Simulation summary

DFT-LDA predicts that L12 Ni3Ge [Pm-3m] has a cell volume per atom of 10.6 Å³/atom.
DFT (PBEsol) gives antiperovskite La<sub>3</sub>InC a DOS near E<sub>F</sub> (about ±0.2 eV) of 0.747 states/eV per atom, a G<sub>Hill</sub> of 36.49 GPa, an E<sub>VRH</sub> of 91.10 GPa, an elastic stiffness coefficient c<sub>11</sub> of 111.4 GPa, an elastic stiffness coefficient c<sub>12</sub> of 34.74 GPa and an elastic stiffness coefficient c<sub>44</sub> of 35.32 GPa.
HSE06@PBE predicts that Ge<sub>3</sub>SiO<sub>8</sub> [R-3] has a computed E<sub>gap</sub> of 3.47 eV.
DFT (PBEsol) predicts that KEuPd<sub>5</sub>Cu<sub>5</sub> [Cmm2] ((001) biaxial strain, ε = +0.75%) has a net magnetic moment μ of 0.55 μ_B/atom.
DFT (PBEsol) gives C15 CeMg2 [Fd-3m] a ΔH<sub>f</sub> of 0.09 eV per atom.
DFT (PBEsol) predicts that MgHfO<sub>3</sub> [R3c] has an elastic stiffness coefficient c<sub>33</sub> of 256.9 GPa, an elastic stiffness coefficient c<sub>44</sub> of 95.58 GPa, a Poisson's ratio ν<sub>H</sub> in the Hill approximation of 0.267, a v<sub>L</sub> (polycrystal) of 6.256 km s⁻¹, a transverse wave speed c<sub>T</sub> in a polycrystalline solid of 3.528 km s⁻¹ and a Debye temperature derived from elastic moduli of 520.1 K.
CHGNet 0.3.0 (machine-learned potential) gives LuTaO<sub>4</sub> [P-4m2] (under 4.5 GPa pressure) a cell volume per atom of 11.0 Å³/atom. Measurements on LuTaO4 (P2/c) at ambient pressure find a volume of 11.92 Å³/atom (diffraction).
HSE06 hybrid DFT predicts that NaCl-type SnS (remark: doubtful: the k-points may have missed a band edge, or a crossing of bands) has a computed min. direct gap of 0.295 eV. When SnS (orthorhombic, Pnma) is measured, the smallest direct gap is 1.3 eV (approximate).
DFT (PBE) predicts that HfTiSi2 [Pmc21] has a cell volume per atom of 16.2 Å³/atom.
PET-MAD-S 1.6 (machine-learned potential) gives rhombohedral GaVC₂ [R3m, rhombohedral] a cell volume per atom of 12.0 Å³/atom.
DFT (PBE) gives Ni2CoPd [P-6m2] a ΔH<sub>f</sub> of 0.06 eV per atom.
DFT-LDA gives Cs<sub>4</sub>WTeO<sub>6</sub> [P3] ([1-100]–[11-20] shear strain: +4.5%) (remark: doubtful) a CBM effective mass of 3.42 m₀.
MACE-MPA-0 (machine-learned potential) gives Tl<sub>6</sub>VNbO<sub>8</sub> [Amm2] (remark: doubtful: it relaxed to a cell whose proportions differ from the given one's by over 8%) a wavenumber of the lowest-lying optical phonon at the Brillouin zone centre (negative if imaginary) of -41.39 cm-1.
MACE-MPA-0 (machine-learned potential) predicts that CrSb [P6<sub>3</sub>/mmc] (initialized in the wurtzite phase) has a ΔH<sub>f</sub> of 0.42 eV per atom.
PW91 gives NbSF<sub>2</sub> [P4/mmm] ((001) biaxial strain, ε = -4.5%) a DOS near E<sub>F</sub> (about ±0.2 eV) of 0.383 states/eV per atom and an average Fermi velocity of 5.756 10⁵ m/s.
r2SCAN meta-GGA gives Mg3Zn2S5 [I4/mmm] a CBM effective mass of 0.61 m₀.
DFT-LDA gives Pb<sub>4</sub>S<sub>2</sub>SeTe [Pm] ((100) biaxial strain, ε = +0.75%) a cell volume per atom of 27.6 Å³/atom.
r2SCAN meta-GGA predicts that Ga<sub>3</sub>Al<sub>3</sub>As<sub>2</sub>Sb<sub>4</sub> [Cm] ((100) biaxial strain, ε = -1.6%) has an orientationally averaged effective hole mass (harmonic average) of 0.197 m₀, a strain energy of 5.880 meV/atom and an average in-plane stress (tensile positive) of -2.195 GPa.
PBE+D4 gives AgLiClBr [P3m1] (remark: without LO-TO splitting) an ω<sub>max</sub>(Γ) of 242 cm-1.
DFT (PBEsol) predicts that MnFeCo3Ni3 [P-4m2] (+3.6% biaxial strain in the (001) plane) has a DOS near E<sub>F</sub> (about ±0.2 eV) of 1.088 states/eV per atom, a spin polarisation near the Fermi level of -10.63 %, a largest on-site spin moment of 2.920 Bohr magnetons, a strain energy of 16.59 meV/atom and an average in-plane stress (tensile positive) of 6.476 GPa.
r2SCAN meta-GGA predicts that wurtzite-stannite Ag<sub>2</sub>ZnSnS<sub>4</sub> has a cell volume per atom of 23.0 Å³/atom.
PBE+U predicts that Rb2KMnF7 [P4/mbm] has a ΔH<sub>f</sub> of -2.90 eV per atom.
DFT (PBE) predicts that V<sub>6</sub>Ir<sub>7</sub>Ga<sub>8</sub>Al<sub>8</sub> [I4mm] has a cell length a of 8.549 Å and a unit-cell parameter c of 12.18 Å.
GFN1-xTB (tight binding) gives Ti<sub>8</sub>CN<sub>3</sub> [C222] ((001) biaxial strain, ε = +2%) a cell volume per atom of 12.6 Å³/atom.